| crystal | symmetry | functional | bulk modulus [GPa] | measured |
|---|---|---|---|---|
| MgAl3SiAs5 | C2221 | DFT-r2SCAN | 72 | - |
| Ti4CP3 | P-3m1 | DFT-r2SCAN | 168 | - |
| L12 Fe$_{3}$Ga | Pm-3m | DFT-r2SCAN | 173 | - |
| KBiTi$_{2}$O$_{6}$ | I4mm | DFT-r2SCAN | 66 | - |
| TiNiPt$_{2}$ | P4/mmm | DFT-r2SCAN | 243 | - |
| CoZnInGa | P4$_{2}$nm | DFT-r2SCAN | 101 | - |
| CaAl$_{2}$Se$_{4}$ | Cccm | r2SCAN+rVV10 | 40 | - |
| Mo2O5 | Cmm2 | r2SCAN+U | 131 | - |
| BaTeF6 | P212121 | r2SCAN+rVV10 | 46 | - |
| Dy3GaO6 | Cmc21 | DFT-r2SCAN | 157 | - |
| V$_{3}$Cr$_{3}$C | Fd-3m | DFT-r2SCAN | 258 | - |
| CuNbO3 | R3c | r2SCAN+U | 171 | - |
| anatase-type SnO$_{2}$ | I4$_{1}$/amd | DFT-r2SCAN | 166 | SnO2 (cassiterite, P42/mnm): bulk modulus 218 GPa (isothermal) |
| NdZn$_{2}$Ga$_{2}$ | I4/mmm | DFT-r2SCAN | 85 | - |
| Rb$_{4}$Pt$_{3}$S$_{5}$ | P6$_{3}$/mcm | DFT-r2SCAN | 28 | - |
| AcRh3O6 | C2/m | DFT-r2SCAN | 138 | - |
| Ac$_{2}$CTe | R-3m | DFT-r2SCAN | 66 | - |
| epsilon-Cu3Sn | Pmmn | DFT-r2SCAN | 125 | bulk modulus 113.8 GPa (ultrasonic pulse-echo) |
| HP-Bi$_{2}$O$_{3}$ | - | DFT-r2SCAN | 42 | bulk modulus 32.8 GPa (equation of state from high-pressure diffraction) |
| Ba$_{4}$HgSi | I4 | DFT-PBEsol | 20 | - |
| MgAg$_{4}$ | I4/m | DFT-r2SCAN | 92 | - |
| YBi5Ti3MoO18 | P1 | DFT-r2SCAN | 82 | - |
| AgCuSb$_{2}$S$_{4}$ | P2$_{1}$/m | DFT-r2SCAN | 43 | - |
| zinc-blende SnGe | - | r2SCAN+rVV10 | 57 | - |
| Ba$_{3}$Bi$_{4}$ | P2$_{1}$3 | r2SCAN+rVV10 | 25 | - |
| TlYSiO$_{4}$ | Pnma | DFT-r2SCAN | 107 | - |
| MnPtO$_{4}$ | P2$_{1}$2$_{1}$2 | r2SCAN+U | 228 | - |
| trigonal NbTaHg2H2S4 | P3m1 | r2SCAN+rVV10 | 49 | - |
| LiNi$_{20}$Si$_{2}$B$_{6}$ | Fm-3m | DFT-r2SCAN | 241 | - |
| GdB$_{3}$O$_{6}$ | P-1 | DFT-r2SCAN | 59 | - |
| GaAl3P4 | P3m1 | r2SCAN+rVV10 | 91 | - |
| Ti$_{3}$Mo$_{5}$Rh$_{2}$ | P4/mmm | DFT-r2SCAN | 226 | - |